First-principles data

Compound & Symmetry & Case & Method & Volume [Å³ per atom] & measured \\
\hline
Al2 Ta1 Zn1 & I$\bar{4}$m2 & - & HSE06 & 16 & - \\
Al1 I3 Na2 & Immm & - & WC & 34 & - \\
Ag4 Al3 & Immm & +1% biaxial strain in the (001) plane & HSE06 & 17 & - \\
Cr2NiAu3Pd2 & Fmmm & - & BEEF-vdW & 16 & - \\
Ga3 S2 Se1 Te3 Tl3 & P1 & at 1 GPa & rVV10 & 28 & - \\
Al5 P1 Sb4 & R3m & - & PET-OMat-S (machine-learned potential) & 28 & - \\
Ge1 Nb1 Si5 Ti2 & C2 & - & PET-MAD-S 1.6 (machine-learned potential) & 14 & - \\
HfSiO4 & I-4m2 & - & SevenNet-l3i5 (machine-learned potential) & 23 & HfSiO4 (I41/amd): volume = 10.73 Å³/atom (diffraction) \\
Ca1 N2 Si1 & Cmce & - & MACE-MPA-0 (machine-learned potential) & 13 & Ca1 N2 Si1 (Pbca): volume = 12.11 Å³/atom (150 K, diffraction) \\
RbMgBi & P4/nmm & -2.25% biaxial strain in the (110) plane & TPSS & 36 & - \\
Al4 Hf1 Ir5 & P4/mmm & - & vdW-DF2 & 15 & - \\
Zn6TiO8 & Fm-3m & +0.75% uniaxial strain along [111] & r²SCAN & 10 & - \\
Cd1 Pb1 Sb4 Sn2 & I$\bar{4}$ & +0.8% biaxial strain in the (001) plane & r2SCAN+rVV10 & 37 & - \\
Ti2TaS5Se & P3m1 & at 6 GPa & r2SCAN+D3(BJ) & 18 & - \\
Sb4SSeTe4 & Pm & - & rVV10 & 32 & - \\
Ga5Al2As4Sb3 & R3m & -1.5% biaxial strain in the (10-10) plane & PBEsol & 25 & - \\
Pb3SeTe2 & Immm & - & LDA & 31 & - \\
rock-salt SrSe & Fm-3m & - & r²SCAN & 31 & volume = 30.23 Å³/atom (diffraction) \\
Pd2In3 & P-3m1 & -1% uniaxial strain along [11-20] & r²SCAN & 20 & - \\
Al3 In1 Sc6 Zn2 & I4mm & - & PBEsol & 19 & - \\
Ag1 Ir2 Sn2 & P$\bar{3}$m1 & - & MACE-MPA-0 (machine-learned potential) & 19 & - \\
Mg6 Nb1 Pb3 Ti2 & C2/m & - & r²SCAN & 20 & - \\
As1 Sc4 Se3 & Cmmm & - & HSE06 & 20 & - \\
CsCl-type NiMn & - & - & rMS-RPBEl & 12 & volume = 13.23 Å³/atom (diffraction) \\
GaAl3PAs3 & Pmm2 & - & r2SCAN-L & 22 & - \\
As1 Br2 Ca3 Cl1 & P4/mmm & - & MS2 & 29 & - \\
Be4 C1 N8 Si3 & C2 & - & r2SCAN+D3(BJ) & 8 & - \\
TiMo2 & Fd-3m & - & r²SCAN & 17 & - \\
O1 S3 Si2 & C2 & +3% biaxial strain in the (010) plane & PBEsol & 21 & - \\
LuNbO4 & Cmc21 & - & PBEsol & 13 & - \\
B2 CoFe & Pm$\bar{3}$m & +1.2% biaxial strain in the (110) plane & r²SCAN & 12 & unstrained CoFe (Pm-3m): volume = 11.66 Å³/atom (diffraction) \\
Ba1 S1 Se2 & P$\bar{4}$2$_1$m & -2% uniaxial strain along [100] & HSE06 & 28 & - \\